Calculated properties

When Al4NP3 (Amm2) is calculated with DFT-PBEsol, the shear modulus (Hill average) is 49.98 GPa, the Young's modulus (Hill average) is 128.1 GPa, the Poisson's ratio (Hill average) is 0.281, the Vickers hardness (empirical estimate) is 7.548 GPa, the longitudinal speed of sound in a polycrystal is 8.024 km/s and the transverse speed of sound in a polycrystal is 4.427 km/s.
When ordered Mg0.25Zn0.75O (P-4m2) ((001)-plane biaxial strain: +1%) is calculated with DFT-PBEsol, the energy relative to the unstrained cell is 0.633 meV/atom and the mean in-plane stress, positive in tension is 0.908 GPa.
When AgRhS2 (R3m) is calculated with SCAN, the volume is 18.0 Å³/atom.
We ran DFT-PBEsol on Ga2Al3Sb3As2 (Imm2) and found that its calculated smallest direct gap is 0.644 eV.
We ran DFT-r2SCAN on AlAsO4 (F-43m) (remark: doubtful: two programs disagree under PBEsol) and found that its volume is 20.0 Å³/atom. Measurements on AlAsO4 (P3121) find a volume of 13.63 Å³/atom (293 K, diffraction).
We ran GW (G0W0 from HSE06) on LiTaSe2 (P-6m2) and found that its calculated band gap is 1.03 eV.
When Sn3Si2Ge (Cm) is calculated with DFT-r2SCAN, the lattice constant a is 7.420 Å, the lattice constant b is 12.74 Å, the lattice constant c is 4.276 Å, the density is 4.873 g/cm³, the mean distance to the nearest neighbour is 2.513 Å and the mean distance from Ge to its 4 nearest neighbours is 2.525 Å.
We ran PET-OMat-S (machine-learned potential) on BeHg4Te5 (I-4) and found that its volume is 33.4 Å³/atom.